{"compound": "TaNb4VN6", "space_group": "#174", "system": "-1% uniaxial deformation along [1-100]", "method": "DFT (LDA)", "density of electronic states g(E) within roughly 0.4 eV on either side of the Fermi level [states/eV per atom]": 0.236}
{"compound": "CrTiWN3", "space_group": "#164", "method": "DFT (LDA)", "density of electronic states g(E) within roughly 0.4 eV on either side of the Fermi level [states/eV per atom]": 0.596, "spin polarization around the Fermi energy [%]": 20.11, "highest spin moment of any atom [μ_B]": 1.587}
{"compound": "W5MoN6", "space_group": "Pmm2", "system": "+2.25% shear strain between [010] and [001]", "method": "DFT-PBE", "density of electronic states g(E) within roughly 0.4 eV on either side of the Fermi level [states/eV per atom]": 0.469, "energy difference ΔE with respect to the unstrained lattice [meV/atom]": 1.144, "shear stress [GPa]": 1.378}
{"compound": "Al3NAsSb", "space_group": "#156", "method": "DFT-PBEsol", "density of electronic states g(E) within roughly 0.4 eV on either side of the Fermi level [states/eV per atom]": 0.165}
{"compound": "TaSiC2", "space_group": "#156", "method": "DFT-PBE", "density of electronic states g(E) within roughly 0.4 eV on either side of the Fermi level [states/eV per atom]": 0.301}
{"compound": "Pt3Fe", "space_group": "#123", "method": "DFT-r2SCAN", "density of electronic states g(E) within roughly 0.4 eV on either side of the Fermi level [states/eV per atom]": 0.741, "highest spin moment of any atom [μ_B]": 3.579, "expt.": "Pt3Fe (Pm-3m): ordered moment 3.3 μB (for Fe, in the phase with alternating ferromagnetic (110) sheets, on a bulk sample)"}
{"compound": "TiMn2", "space_group": "#194", "system": "+2% (0001) biaxial strain, out-of-plane dimension fixed", "method": "DFT-PBEsol", "density of electronic states g(E) within roughly 0.4 eV on either side of the Fermi level [states/eV per atom]": 1.388}
{"compound": "Pt4SSe5Te2", "space_group": "#156", "method": "PBE+D3(BJ)", "density of electronic states g(E) within roughly 0.4 eV on either side of the Fermi level [states/eV per atom]": 0.301}
{"compound": "VSSe", "space_group": "#156", "system": "+2% biaxial strain parallel to (0001)", "method": "DFT (LDA)", "density of electronic states g(E) within roughly 0.4 eV on either side of the Fermi level [states/eV per atom]": 0.654, "spin polarization around the Fermi energy [%]": -10.89, "highest spin moment of any atom [μ_B]": 0.618}
{"compound": "HfMn3Fe3SiGe5", "space_group": "#3", "system": "-0.8% biaxial strain parallel to (100)", "method": "DFT-PBEsol", "density of electronic states g(E) within roughly 0.4 eV on either side of the Fermi level [states/eV per atom]": 0.693, "spin polarization around the Fermi energy [%]": -25.90, "highest spin moment of any atom [μ_B]": 1.744, "energy difference ΔE with respect to the unstrained lattice [meV/atom]": 2.009, "half-trace of the in-plane stress tensor (compression negative) [GPa]": -3.204}
{"compound": "MgNi2O4", "space_group": "Fd-3m", "system": "spins ferromagnetic", "method": "DFT-r2SCAN", "density of electronic states g(E) within roughly 0.4 eV on either side of the Fermi level [states/eV per atom]": 0.441, "spin polarization around the Fermi energy [%]": 99.99, "highest spin moment of any atom [μ_B]": 0.946}
{"compound": "Nb3AsP2", "space_group": "#8", "system": "Cm-ordered, unlike-pair fraction 25%", "method": "DFT-r2SCAN", "density of electronic states g(E) within roughly 0.4 eV on either side of the Fermi level [states/eV per atom]": 0.230}